First-principles data

Crystal; Symmetry; Case; Method; Remark; Result; expt.
Zr₂Ti₂Cr₃N₇; R3m; -; r2SCAN meta-GGA; -; "DOS within ~0.4 eV of E_F 0.259 states/eV per atom; near-E_F spin polarization -23.71 %; max. atomic spin moment m_s 2.501 Bohr magnetons"; -
La₅Sn₂Ge (010); Pbam; film 6.3 angstroms in thickness; r2SCAN meta-GGA; -; electron work function 2.47 eV; -
NbCo₃Ni₃Al; Amm2; substitutional Ge impurity at the Al site (Ge_Al), substitution level 1/4; DFT (PBEsol); -; "DOS within ~0.4 eV of E_F 1.032 states/eV per atom; near-E_F spin polarization -31.72 %; total magnetization of the cell 9.769 Bohr magnetons; max. atomic spin moment m_s 0.811 Bohr magnetons"; -
CoRhAs2; Pmn21; -; PBEsol+DMFT; -; "long-time d-shell moment in the paramagnet (maximum over sites) 0.219 Bohr magnetons; maximum equal-time d-shell moment 1.405 Bohr magnetons; QP mass enhancement 1.309"; -
Co₂Pt₂Cu₃ (100); C2/m; film 10.2 angstroms in thickness; r2SCAN meta-GGA; -; electron work function 5.12 eV; -
AsTe2; P-3m1; (10-11) surface, 15.0 Å film; HISS; doubtful: it includes the strain energy of another functional's geometry; surface energy σ 0.17 J/m²; -
σ-nickel pyrophosphate; P2₁/c; -; HSE06 hybrid DFT; not the ground state; max. atomic spin moment m_s 1.783 Bohr magnetons; -
AgCu₂SbS₄; I4̄2m; neutral Cu interstitial (Cuᵢ), 32-atom simulation cell, with respect to the elemental phases; SevenNet-0 (machine-learned potential); -; defect formation energy 0.44 eV; -
Nb₃Au₂; I4/mmm; -; optB88-vdW; -; DOS within ~0.4 eV of E_F 0.672 states/eV per atom; -
iron(II,III) oxide; Amm2; substitutional Ni impurity at the Fe site (Ni_Fe) (site 1 of 2), substitution level 1/18; r2SCAN meta-GGA; -; "DOS within ~0.4 eV of E_F 0.254 states/eV per atom; near-E_F spin polarization -1.41 %; total magnetization of the cell 2 Bohr magnetons; max. atomic spin moment m_s 3.909 Bohr magnetons"; -
Zr3RhCu2Al3; P31m; neutral Al vacancy, 27-atom cell; DFT (PBEsol); -; DOS within ~0.4 eV of E_F 0.776 states/eV per atom; -
CaHf4Zn5; P4/mmm; (110) surface, 9.4 Å film; HSE06 hybrid DFT; -; theoretical E_gap 0.00 eV; -
La2RuFeSi4; Amm2; neutral Ru-on-Fe antisite, 32-atom cell, from the pure elements; OFR2; doubtful: it includes the strain energy of another functional's geometry; defect formation energy -0.80 eV; -
Ag₃Al₄; R3; neutral Al interstitial (Alᵢ), calculated in a cell of 28 atoms; mBEEF; -; DOS within ~0.4 eV of E_F 0.313 states/eV per atom; -
H₂HgNCl; Pmma; atomically thin sheet, thickness of 2 layers; sX-LDA; -; ionization potential (IP) 8.59 eV; -
Ti₃Mo₂Pt; Cmmm; -; DFT (PBEsol); -; formation enthalpy -0.47 eV atom⁻¹; -
Ti₄Ir₃; R3̄; -; PET-OMat-S (machine-learned potential); -; formation enthalpy -0.79 eV atom⁻¹; -
delafossite silver aluminate; R3̄m; -; HSE06 hybrid DFT; -; volume 11.0 Å³ per atom; AgAlO2 (P63/mmc): volume = 11.09 Å³/atom (diffraction)
Sr₃CaS₂Cl₄; Pm; -; rVV10; -; theoretical E_gap 3.56 eV; -
Sc₅Co (100); C2/m; film 20.3 angstroms in thickness; HSEsol; -; electron work function 3.19 eV; -
Cu2AlS3; Cm; -; BEEF-vdW; -; DOS within ~0.4 eV of E_F 0.550 states/eV per atom; -
GeSiS₃; P2₁/c; atomically thin sheet, thickness of 2 layers; HISS; -; theoretical minimum direct energy gap 3.375 eV; -
Cr2Pd2AgAu3; Fmmm; -; r2SCAN meta-GGA; -; average distance from Ag to its 12 nearest neighbors 2.838 Å; -
TiTa₂NbMo₄; R3̄m; neutral Ti on the Ta site (Ti_Ta), calculated in a cell of 32 atoms; MS-PBEl; -; DOS within ~0.4 eV of E_F 1.038 states/eV per atom; -